Task: estimate the r2SCAN+U result for Ca6Co3O12Sc [C2, monoclinic].
Answer: hole mass 5° off the c-axis 6.7 m_e, mh at 5° to the (100) plane normal 14 m_e and hole effective mass along b 41 m_e

Q: What does DFT-r2SCAN give for MgPd3As [C2/m]?
A: The modulus of rigidity is 40.0 GPa, the E-modulus is 108 GPa, the transverse contraction ratio is 0.35, the crystallographic density Dx is 8.90 g/cm3, the inverse volume compressibility is 123 GPa and the universal anisotropy is 0.88.

Task: estimate the r2SCAN shifted to the HSE06 gap result for RbTaN2 [I-42d].
Answer: direct absorption onset at α = 1 μm⁻¹ 3.48 eV, computed absorption onset relative to the band gap 0.03 eV, direct absorption onset at α = 10 μm⁻¹ 3.77 eV, 589 nm absorption coefficient due to k-conserving transitions 0.00 per μm and ideal solar cell efficiency η (thickness L = 0.5 μm, direct absorption) 1.3 %

Q: What does r2SCAN+rVV10 give for RbErS2 [R-3m]?
A: The average volume per atom is 26 Å3/atom.
In the lab, it shows a volume of 26.67 Å³/atom (293 K, diffraction).

Q: What does DFT-r2SCAN give for the 119Sn Mössbauer spectrum of Li2CdSn [Fm-3m]?
A: The Sn isomer shift δ (vs. CaSnO3 or SnO2) is 2.15 mm/s and the Mössbauer quadrupole splitting of tin is 0.00 mm/s.

Task: estimate the r2SCAN+rVV10 result for C14H10O6S [P21/m, monoclinic].
Answer: effective mass of electrons 1.20 m_e

Q: What does DFT-r2SCAN give for CuYZn4 [Pmma, orthorhombic]?
A: The lightness in the CIE L*a*b* color space is 80, the a* coordinate in CIELAB color space is 2, the CIELAB b* is -1 and the chroma C* is 2.

Q: What does r2SCAN+rVV10 give for Ag2CuTaTe4 [P-42m]?
A: The electron effective mass in the ab plane is 1.2 m_e and the electron mass parallel to the c-axis is 0.84 m_e.